First-principles data

At the MACE-MPA-0 (machine-learned potential) level, TaMo<sub>2</sub> (Cmcm) shows a cell volume per atom of 16.4 Å³ per atom.
According to DFT-PBE, ordered Cd<sub>0.5</sub>Zn<sub>0.5</sub>S (R3m) has a cell length a of 4.004 angstrom, a lattice constant c of 19.82 angstrom, a mass density of 4.380 g/cm³, a mean distance to the closest neighbouring atom of 2.407 angstrom and a min. internuclear distance of 2.346 angstrom.
According to r2SCAN+D3(BJ), a BaCdPF(100) slab (P4/nmm) (6.6 Å thick) has an ionization potential of 3.74 eV.
At the HSEsol level, Ge2SiN4 (R3m) shows a calculated largest eigenvalue gap in the neighborhood of the Fermi level of 3.173 eV and a calculated energy separation between the highest filled and lowest empty states of 3.173 eV.
According to DFT-PBEsol, NaPb (P4/mmm) has a cell volume per atom of 27.4 Å³ per atom. Experiment gives NaPb (I41/acd) a volume of 31.04 Å³/atom (diffraction).
According to HSE06@PBE, GaAl3P2As2 (P1) has a calculated largest eigenvalue gap in the neighborhood of the Fermi level of 2.103 eV and a calculated energy separation between the highest filled and lowest empty states of 2.103 eV.
According to DFT-PBE, SrAu<sub>5</sub> (P6/mmm) has a formation energy per atom of -0.46 eV per atom.
According to DFT (LDA), CsKGe<sub>2</sub>I<sub>6</sub> (R3m) has a hole conductivity effective mass (directional harmonic mean) of 0.141 m0 and a highest Γ-point phonon frequency of the simulation cell of 172.3 cm⁻¹.
According to DFT-PBE, neutral Vac<sub>Y</sub> in M'-YTaO<sub>4</sub> (P2/c) (24-atom host supercell) has a M<sub>tot</sub> per cell of 3 μ_B and a largest local spin magnetic moment μ<sub>spin</sub> of 0.311 μ_B.
At the DFT-PBE level, ordered Sc<sub>0.5</sub>In<sub>0.5</sub>N (R-3m) shows a m<sub>e</sub>* of 0.42 m0.
At the PBEsol+D3(BJ) level, an ordered ZnS<sub>0.5</sub>Se<sub>0.5</sub>(11-20) slab (P3m1) (9.9 Å thick) shows an ionization potential of 5.96 eV.
At the r2SCAN+SOC level, a WC-type TaC(11-20) slab (P-6m2) (9.1 Å thick) shows an electron work function of 4.17 eV. As measured, TaC (Fm-3m) has a work function of 3.93 eV (298 K).
At the DFT (LDA) level, a Ga<sub>2</sub>AsBi(11-20) slab (P3m1) (6.5 Å thick) shows a CBM depth below vacuum of 4.56 eV.
At the DFT-PBEsol level, O<sub>N</sub> (next to 5 Hf and 1 Zr) in ordered Hf<sub>0.5</sub>Zr<sub>0.5</sub>N (P4/nmm) (site fraction 1/16) shows a DOS near E<sub>F</sub> (about ±0.4 eV) of 0.327 states/eV per atom.
At the DFT (LDA) level, a SnGeSi(100) slab (C2/m) (6.2 Å slab, dangling bonds saturated with H) shows a CBM depth below vacuum of 3.89 eV.
At the DFT-PBEsol level, a SrSi<sub>2</sub>(11-20) slab (R-3m) (9.7 Å thick) shows a surface energy γ of 0.97 J m⁻².
At the DFT-PBEsol level, a Co<sub>2</sub>ZrGa Heusler alloy(110) slab (6.3 Å thick) shows a surface energy γ of 1.99 J m⁻².
At the DFT-PBEsol level, an ordered SnS<sub>0.5</sub>Se<sub>0.5</sub>(100) slab (Pmn2<sub>1</sub>) (8.2 Å thick) shows a mean distance to the closest neighbouring atom of 2.624 angstrom, a slab thickness d between the centres of the outermost atoms of 6.376 angstrom and a min. internuclear distance of 2.499 angstrom.
At the DFT (LDA) level, a Cu(001) slab (16.3 Å thick) (remark: doubtful: it includes the strain energy of another functional's geometry) shows a surface energy γ of 1.92 J m⁻². In experiments on Cu (Fm-3m), the mean surface energy is 1.67 J/m².
At the DFT (LDA) level, a two-dimensional (2D) nanosheet of rhombohedral WS<sub>2</sub> (2L) (remark: doubtful) shows a CBM depth below vacuum of 4.13 eV.
According to DFT-PBE, a neutral Se vacancy (site 2 of 2) in Sr2SeS (P4/nmm) (32-atom cell, from the pure elements) has an energy of formation of 4.54 eV.
At the DFT (LDA) level, NbWSSe<sub>3</sub> (P3m1) (remark: doubtful) shows a DOS near E<sub>F</sub> (about ±0.4 eV) of 0.407 states/eV per atom.
According to DFT-PBEsol, As substituting for Te in a sheet of Sc2Se2Te (1 in 7) has an electron work function of 6.04 eV.
At the DFT-r2SCAN level, neutral H<sub>i</sub> in ordered Sb<sub>2</sub>Se<sub>1.25</sub>S<sub>1.75</sub> (Pm) (40-atom supercell, referenced to the pure elements) (remark: doubtful: it includes the strain energy of another functional's geometry) shows an energy of formation of 0.96 eV.